Within HSE, Ba2N2Ni [Fmmm] is found to have a net magnetization of 0.00 Bohr magnetons per atom.

CoSiY [P4/nmm] was studied in optB88-vdW, where its net magnetization equals 0.07 Bohr magnetons per atom.

Within PBEsol+SOC, CrN2Ti [P4/mmm] is found to have a net magnetization of 0.62 Bohr magnetons per atom.

BeMnO4Zn2 [I-42m] (in the MgBeZn2O4 lattice) was studied in MS0, where its net magnetization equals 0.62 Bohr magnetons per atom.

Within PBEsol+SOC, EuSn2 [P-3m1] is found to have a net magnetization of 2.31 Bohr magnetons per atom.

Within GGA-PBEsol, BaEu4La [P4/mmm] is found to have a net magnetization of 5.01 Bohr magnetons per atom.

Within MN15-L, VO [P-62m] is found to have a net magnetization of 0.50 Bohr magnetons per atom.

Ag3Ti [P63/mmc] (under biaxial strain of +1% in the (0001) plane) was studied in r2SCAN-L, where its net magnetization equals 0.38 Bohr magnetons per atom.

FeSi [P6/mmm] was studied in r²SCAN, where its net magnetization equals 0.69 Bohr magnetons per atom. In the lab, FeSi (phase not stated) shows a saturation moment per atom of 0.1 μB (5 K, disordered alloy, per Fe atom, magnetisation measurements).

Within r2SCAN+SOC, Co2NNiZn [P4/mmm] is found to have a net magnetization of 0.61 Bohr magnetons per atom.

Within optB88-vdW, CCrNTi [R3m] (at 7.5 GPa) is found to have a net magnetization of 0.44 Bohr magnetons per atom.

Within HISS, Pt8Ni2ZnHg [I4/mmm] is found to have a net magnetization of 0.32 Bohr magnetons per atom.

CuIrNi [P3m1] was studied in MVS, where its net magnetization equals 0.48 Bohr magnetons per atom.

stannite Cu2MnS4Sn was studied in AM05, where its net magnetization equals 0.62 Bohr magnetons per atom. In experiments on it, the saturation moment per atom is 0.5875 μB (in a saturating field, 1.4 K, vibrating-sample magnetometry).

layered perovskite O4Sr2V was studied in r²SCAN, where its net magnetization equals 0.14 Bohr magnetons per atom.

BaEuGe6Ir2 [Amm2] was studied in r²SCAN, where its net magnetization equals 0.68 Bohr magnetons per atom.

S2Se2VW [P3m1] was studied in mBEEF, where its net magnetization equals 0.17 Bohr magnetons per atom.

Nb2Fe3Co [R-3m] was studied in AM05, where its net magnetization equals 0.41 Bohr magnetons per atom.

AlCoMn2 [F-43m] was studied in optB86b-vdW+SOC, where its net magnetization equals 1.74 Bohr magnetons per atom. Measurements on AlCoMn2 (F-43m) find a saturation moment per atom of 0.5 μB (inverse Heusler).

Within HSE, ErIr4Mn [F-43m] (in the ErMnCo4 lattice) is found to have a net magnetization of 1.28 Bohr magnetons per atom.

Within GGA-PBEsol, BaMnO6W [P312] (under uniaxial strain of +2% in the [11-20] direction) is found to have a net magnetization of 0.33 Bohr magnetons per atom.

Fe6GeNi3Si2 [Imm2] was studied in r²SCAN, where its net magnetization equals 1.36 Bohr magnetons per atom.

Within r2SCAN+rVV10, InMnNO [Pmc21] (in the MgInNO lattice) is found to have a net magnetization of 1.23 Bohr magnetons per atom.

Within HSE, Heusler HfCo2Sn [Fm-3m] is found to have a net magnetization of 0.52 Bohr magnetons per atom. As measured, it has a saturation moment per atom of 0.3875 μB.

Cu2GeMnS2Te2 [Fmm2] was studied in HSE, where its net magnetization equals 0.62 Bohr magnetons per atom.

CoIr [Fddd] was studied in mBEEF, where its net magnetization equals 0.86 Bohr magnetons per atom.

Ba2O6RuSr [I4/m] (under biaxial strain of -1.5% in the (001) plane) was studied in SOGGA11 (remark: not the ground state), where its net magnetization equals 0.20 Bohr magnetons per atom.

Fe5NiGa2 [I4/mmm] (-1% biaxial strain in the (100) plane) was studied in r²SCAN, where its net magnetization equals 1.57 Bohr magnetons per atom.

defect chalcopyrite Ga2MnS4 (under biaxial strain of -1.5% in the (001) plane) was studied in DD-r2SCANH, where its net magnetization equals 0.71 Bohr magnetons per atom.

V3S3SeTe2 [Cm] (on the lattice of Mo3S3SeTe2) was studied in r²SCAN, where its net magnetization equals 0.33 Bohr magnetons per atom.

Within r2SCAN+rVV10, CdMnS2 [Pmm2] (remark: not the ground state) is found to have a net magnetization of 1.25 Bohr magnetons per atom.

Within TM, CoPd7 [Fm-3m] is found to have a net magnetization of 0.61 Bohr magnetons per atom.